Computed values

Within DFT-LDA, ZrSi (Cmmm) is found to have a volume per atom of 17.1 Å³/atom. As measured, ZrSi (Cmcm) has a volume of 17.49 Å³/atom (diffraction).
trigonal Ti2TaWN4 (titanium tantalum tungsten nitride) (#156) (-1.5% equibiaxial strain in (0001)) was studied in DFT (PBEsol), where its volume per atom equals 9.7 Å³/atom.
Within rev-vdW-DF2, V2Mo2SSe7 (P3m1) is found to have a volume per atom of 19.9 Å³/atom.
orthorhombic intermetallic Ba2ZnBi2 (#72) (-3% equibiaxial strain in (010)) was studied in DFT (PBE), where its volume per atom equals 36.8 Å³/atom. Experimentally, unstrained Ba2ZnBi2 (Ibam) has a volume of 36.96 Å³/atom (200 K, diffraction).
Within DFT (PBEsol), rhombohedral ordered LuGa0.5Al0.5O3 (#146) is found to have a volume per atom of 11.1 Å³/atom.
zinc-blende GaSb (F-43m) (+4.5% biaxial strain in the (001) plane) was studied in DFT (PBEsol), where its volume per atom equals 29.7 Å³/atom.
Within DFT (PBEsol), tetragonal Sr2FeTaO6 (strontium iron tantalum oxide) (#123) (remark: doubtful) is found to have a volume per atom of 12.3 Å³/atom. Experimentally, Sr2FeTaO6 (P21/c) has a volume of 12.57 Å³/atom (diffraction).
tetragonal ordered SrTi0.5Zr0.5O3 (#123) was studied in MACE-MPA-0 (machine-learned potential), where its volume per atom equals 13.6 Å³/atom.
orthorhombic NdCrSb3 (neodymium chromium antimonide) (#57) was studied in DFT (PBE), where its volume per atom equals 25.1 Å³/atom.
Within DFT (PBEsol), Pb2HfSnO6 (Amm2) is found to have a volume per atom of 13.9 Å³/atom.
2H-MoTe2 (#194) (uniaxial strain ε = -1% along [11-20]) was studied in r²SCAN+rVV10, where its volume per atom equals 25.6 Å³/atom. As measured, unstrained MoTe2 (P63/mmc) has a volume of 24.96 Å³/atom (diffraction).
Within DFT (PBEsol), CuGaSSe (Cc) (at 8 GPa) is found to have a volume per atom of 18.2 Å³/atom.
hexagonal CrSi2 was studied in PET-OMat-S (machine-learned potential), where its volume per atom equals 11.9 Å³/atom. As measured, it has a volume of 12.02 Å³/atom (diffraction).
SrAlGe (P-6m2) was studied in DFT (PBEsol), where its volume per atom equals 24.7 Å³/atom.
Mg4GeSnO8 (P2/m) was studied in DFT (PBEsol), where its volume per atom equals 10.4 Å³/atom.
Within SevenNet-l3i5 (machine-learned potential), stishovite (SiO2) (#136) is found to have a volume per atom of 8.0 Å³/atom. When SiO2 (P42/mnm) is measured, the volume is 7.76 Å³/atom (diffraction).